Calculated properties

| crystal | space group | theory | bulk modulus K [GPa] | measured |
|---|---|---|---|---|
| Ni<sub>3</sub>MgO<sub>4</sub> | Pm-3n | PET-OMat-S (machine-learned potential) | 158 | - |
| MgGeO<sub>3</sub> | C2/m | MACE-MPA-0 (machine-learned potential) | 120 | MgGeO3 (ilmenite, R-3): bulk modulus 187 GPa |
| Ag | Fm-3m | PBE | 92 | bulk modulus 103.6 GPa (single crystal, from (C11+2C12)/3, ultrasonic) |
| CdZnSSe | Pmm2 | PBE | 56 | - |
| SnTe<sub>2</sub> | P6<sub>3</sub>mc | LDA | 49 | - |
| Pb<sub>7</sub>Sn | P3m1 | PBEsol | 31 | - |
| MoTaS4 | P-6m2 | r²SCAN+D3(BJ) | 58 | - |
| Ti<sub>4</sub>IrCu<sub>3</sub> | P4/mmm | MACE-MPA-0 (machine-learned potential) | 136 | - |